Computed values

When TiVGeSi3 (space group C2, #5) (-3.6% uniaxial strain along [100]) is calculated with SevenNet-l3i5 (machine-learned potential), the volume is 14 Å³ per atom.

We ran MACE-MPA-0 (machine-learned potential) on HfZr4VN6 (space group Pm, #6) and found that its volume is 12 Å³ per atom.

We ran DFT-PBEsol on Au2Nb3S6Te (space group Amm2) (on the lattice of Ag2Nb3S6Te) and found that its density of states within about 0.4 eV of the Fermi level is 0.387 states/eV per atom.

We ran DFT-r2SCAN on NbMoC2 (space group Pmm2) and found that its volume is 11 Å³ per atom.

When SiCO4 (space group Cmmm, #65) (at 15 GPa) is calculated with PBEsol+D3(BJ)-ATM, the calculated smallest direct gap is 1.870 eV.

We ran DFT-PBE on Mg3SeTe2 (space group P3m1, #156) (remark: without LO-TO splitting) and found that its top optical phonon is 293 cm⁻¹.

When ordered Sc0.5In0.5N (space group P4/mmm, #123) (+3% uniaxial strain along [001]) is calculated with DFT-r2SCAN, the energy relative to the unstrained cell is 7.325 meV/atom and the uniaxial stress, positive in tension is 6.222 GPa.

We ran HSE06@PBE on lithium bismuthide (Li3Bi) (space group P63/mmc, #194) (+2.4% uniaxial strain along [11-20], other dimensions held) and found that its calculated band gap is 0.8 eV. Measurements on unstrained Li3Bi (Fm-3m) find a band gap of 0.7 eV (thermal gap).

We ran rev-vdW-DF2 on Ni2OSBr2 (space group Pmm2, #25) and found that its volume is 18 Å³ per atom.

When ZrGeO4 (space group I-4m2) is calculated with RPBE (remark: doubtful), the hole mass (harmonic mean over directions) is 5.542 m_e.

When ordered GeTe0.25Se0.75 (space group R3m, #160) (+2.4% uniaxial strain along [0001]) is calculated with DFT-PBEsol, the mean transverse strain is -0.485 %.

We ran MACE-MPA-0 (machine-learned potential) on sellaite (magnesium fluoride) (at 5 GPa) and found that its volume is 11 Å³ per atom. In experiments on MgF2 (P42/mnm) at ambient pressure, the volume is 10.73 Å³/atom (diffraction).

We ran DFT (LDA) on V2CN (space group P4/mmm) and found that its density of states within about 0.2 eV of the Fermi level is 0.612 states/eV per atom and its mean Fermi velocity is 4.785 10⁵ m/s.

When alpha-vanadium pentoxide (space group Pmmn, #59) is calculated with PET-OMAD-S+D3(BJ) (machine-learned potential), the bulk modulus is 81 GPa. In the lab, it shows a bulk modulus of 50 GPa.

We ran PBE0@PBE on metatelluric acid (H2TeO4) (space group P212121, #19) (-2.25% biaxial strain in the (001) plane, other dimensions held) and found that its calculated smallest direct gap is 4.380 eV.

We ran DFT-PBE on MnFeNi6 (space group P4/mmm) (-3.6% biaxial strain in the (001) plane) and found that its net moment is 1.2 μB per atom.

When CdSnSSe (space group Amm2) (at 6 GPa) is calculated with DFT-r2SCAN, the density of states within about 0.2 eV of the Fermi level is 0.185 states/eV per atom and the mean Fermi velocity is 4.967 10⁵ m/s.

We ran PET-OMat-S (machine-learned potential) on double perovskite Ba2LiOsO6 and found that its volume is 14 Å³ per atom. When it is measured, the volume is 13.31 Å³/atom (diffraction).

When a sheet of YInTe2Cl2 (+1.2% biaxial strain in its plane) is calculated with DFT-PBE, the mean distance to the nearest neighbour is 2.688 Å, the height between the outermost atoms is 3.484 Å, the shortest distance from Y to its first shell of neighbours is 2.667 Å and the longest distance from Y to its first shell of neighbours is 3.183 Å.

When TaSiCSn (space group P3m1, #156) is calculated with rev-vdW-DF2 (remark: doubtful: it includes the strain energy of another functional's geometry), the energy of formation is 0.6 eV per atom.

We ran MACE-MPA-0 (machine-learned potential) on mercury sulfide (HgS) (space group P63/mmc, #194) and found that its energy of formation is 0.1 eV per atom. Experiment gives HgS (phase not stated) a formation enthalpy of -13.9 kcal/mol, or -0.301 eV/atom (298 K).

We ran DFT-r2SCAN on ScGaAl2Se6 (space group R3, #146) and found that its energy of formation is -1.0 eV per atom.

We ran DFT-PBEsol on BeS2 (space group Cccm, #66) (+3% biaxial strain in the (001) plane) and found that its longest distance from S to its first shell of neighbours is 2.124 Å and its strain normal to the (001) plane is -2.330 %.

When KScZr2O6 (space group I-42m, #121) is calculated with DFT-PBE, the volume is 13 Å³ per atom.